Calculated properties

With DFT (r2SCAN), we obtain for Na₇Mn₂Cl₈F₃ (R3̄m) a site magnetic moment (max.) of 4.01 Bohr magnetons, a magnetisation μ_0M of 0.00 T and a lowest energy among non-FM spin configurations, referenced to FM of -24 meV per magnetic atom. Calculations on RbGd2SbS2 (P63/mmc) with DFT-PBE yield a site magnetic moment (max.) of 6.87 Bohr magnetons, a magnetisation μ_0M of 0.00 T and a lowest energy among non-FM spin configurations, referenced to FM of -9 meV per magnetic atom. Calculations on BaRu₂O₆ (F222) with DFT (r2SCAN) yield a site magnetic moment (max.) of 0.87 Bohr magnetons, a magnetisation μ_0M of 0.00 T and a lowest energy among non-FM spin configurations, referenced to FM of -99 meV per magnetic atom. Calculations on Fe₁₂As₅ (R32) with DFT-PBE yield a site magnetic moment (max.) of 2.66 Bohr magnetons, a magnetisation μ_0M of 1.28 T, a spin polarization ratio at the Fermi energy (absolute value) of 39 % and a lowest energy among non-FM spin configurations, referenced to FM of 116 meV per magnetic atom. Calculations on Ba₂VWO₆ (Fm3̄m) with r2SCAN+U yield a site magnetic moment (max.) of 2.04 Bohr magnetons, a magnetisation μ_0M of 0.00 T and a lowest energy among non-FM spin configurations, referenced to FM of -63 meV per magnetic atom. With r2SCAN+U+rVV10, we obtain for KCrBr3 (Cc) a site magnetic moment (max.) of 3.57 Bohr magnetons, a magnetisation μ_0M of 0.00 T and a lowest energy among non-FM spin configurations, referenced to FM of -8 meV per magnetic atom. Calculations on MnSb2 (P43212) with r2SCAN+rVV10 yield a site magnetic moment (max.) of 4.27 Bohr magnetons, a magnetisation μ_0M of 0.00 T and a lowest energy among non-FM spin configurations, referenced to FM of -92.9 meV per magnetic atom. Experimentally, MnSb2 (Pnnm) has an ordered moment of 2.7 μB (for Mn, 4 K, powder neutron diffraction). With r2SCAN+rVV10, we obtain for Gd₄BiO₄Cl (Cmmm) a site magnetic moment (max.) of 6.85 Bohr magnetons, a magnetisation μ_0M of 0.00 T and a lowest energy among non-FM spin configurations, referenced to FM of -7 meV per magnetic atom. Calculations on ZrTi₄Zn₂ (I4/mmm) with DFT (r2SCAN) yield a site magnetic moment (max.) of 0.92 Bohr magnetons, a magnetisation μ_0M of 0.00 T, a spin polarization ratio at the Fermi energy (absolute value) of 0.0 % and a lowest energy among non-FM spin configurations, referenced to FM of -32.9 meV per magnetic atom. Calculations on Ac₂MnPdO₆ (P2₁/c) with r2SCAN+U yield a site magnetic moment (max.) of 3.73 Bohr magnetons and a magnetisation μ_0M of 0.00 T. Calculations on KFeF₄ (potassium tetrafluoroferrate(III)) (Pmm2) with DFT-PBE yield a site magnetic moment (max.) of 3.74 Bohr magnetons, a magnetisation μ_0M of 0.20 T, a spin polarization ratio at the Fermi energy (absolute value) of 48 % and a lowest energy among non-FM spin configurations, referenced to FM of -123 meV per magnetic atom. With r2SCAN+U, we obtain for ilmenite-type NiMnO3 (R-3) a site magnetic moment (max.) of 2.57 Bohr magnetons, a magnetisation μ_0M of 0.25 T and a lowest energy among non-FM spin configurations, referenced to FM of -62 meV per magnetic atom. In experiments on NiMnO3 (R-3), the ordered moment is 2.2 μB (for Mn, neutron diffraction) and the saturation magnetisation is 0.126 T (ilmenite, 298 K). With r2SCAN+U, we obtain for Bi2CoO2F4 (P-1) a site magnetic moment (max.) of 2.62 Bohr magnetons, a magnetisation μ_0M of 0.00 T and a lowest energy among non-FM spin configurations, referenced to FM of -19 meV per magnetic atom. Experiment gives Bi2CoO2F4 (n = 1 Aurivillius, orthorhombic P21ab, Pca21) an ordered moment of 2.5 μB (for Co, 5 K, neutron powder diffraction). With DFT (r2SCAN), we obtain for FeO2 (P2/c) a site magnetic moment (max.) of 3.58 Bohr magnetons, a magnetisation μ_0M of 0.00 T, a spin polarization ratio at the Fermi energy (absolute value) of 0.0 % and a lowest energy among non-FM spin configurations, referenced to FM of -174 meV per magnetic atom. Calculations on CoRhO4 (Fdd2) with DFT (r2SCAN) yield a site magnetic moment (max.) of 0.49 Bohr magnetons, a magnetisation μ_0M of 0.40 T, a spin polarization ratio at the Fermi energy (absolute value) of 9 % and a lowest energy among non-FM spin configurations, referenced to FM of 5 meV per magnetic atom. Calculations on Ag₂OsBr₆ (R3̄) with DFT (r2SCAN) yield a site magnetic moment (max.) of 1.16 Bohr magnetons and a magnetisation μ_0M of 0.00 T. Calculations on MgS (magnesium sulfide) (Pm3̄m) with DFT (r2SCAN) yield a site magnetic moment (max.) of 0.15 Bohr magnetons, a magnetisation μ_0M of 0.06 T, a spin polarization ratio at the Fermi energy (absolute value) of 49 % and a lowest energy among non-FM spin configurations, referenced to FM of 5 meV per magnetic atom. With r2SCAN+U, we obtain for FeAlO₃ (Pna2₁) a site magnetic moment (max.) of 3.86 Bohr magnetons, a magnetisation μ_0M of 0.00 T and a lowest energy among non-FM spin configurations, referenced to FM of -174 meV per magnetic atom. In experiments on FeAlO3 (Pna21), the saturation moment per atom is 0.08 μB (orthorhombic, powder, approximate, spontaneous magnetization per Fe). With hybrid DFT (HSE06), we obtain for MnCl2 (Pnnm) a site magnetic moment (max.) of 4.49 Bohr magnetons, a magnetisation μ_0M of 0.00 T and a lowest energy among non-FM spin configurations, referenced to FM of -33 meV per magnetic atom. Calculations on UMn4Al8 (I4/mmm) with DFT (r2SCAN) yield a site magnetic moment (max.) of 2.86 Bohr magnetons, a magnetisation μ_0M of 0.46 T, a spin polarization ratio at the Fermi energy (absolute value) of 36 % and a lowest energy among non-FM spin configurations, referenced to FM of -58 meV per magnetic atom. With r2SCAN+U, we obtain for FeF₃ (iron(III) fluoride) (Cmmm) a site magnetic moment (max.) of 4.07 Bohr magnetons, a magnetisation μ_0M of 0.00 T and a lowest energy among non-FM spin configurations, referenced to FM of -119 meV per magnetic atom. Experiment gives FeF3 (R-3c) a saturation magnetisation of 0.004 T (300 K, weak ferromagnetic moment). Experiment gives FeF3 (pyrochlore, Fd-3m) an ordered moment of 3.32 μB (for Fe, neutron diffraction). Calculations on SrLaTaVO6 (Pc) with DFT (r2SCAN) yield a site magnetic moment (max.) of 2.00 Bohr magnetons, a magnetisation μ_0M of 0.00 T and a lowest energy among non-FM spin configurations, referenced to FM of -42.1 meV per magnetic atom. Calculations on Am₃Ga₄Al₅ (P4/mmm) with DFT-PBE yield a site magnetic moment (max.) of 6.14 Bohr magnetons, a magnetisation μ_0M of 0.00 T, a spin polarization ratio at the Fermi energy (absolute value) of 0.0 % and a lowest energy among non-FM spin configurations, referenced to FM of -109 meV per magnetic atom. Calculations on SmFeN₂ (Cmcm) with DFT (r2SCAN) (remark: 4f moments left out) yield a site magnetic moment (max.) of 2.30 Bohr magnetons, a magnetisation μ_0M of 0.00 T and a lowest energy among non-FM spin configurations, referenced to FM of -186 meV per magnetic atom.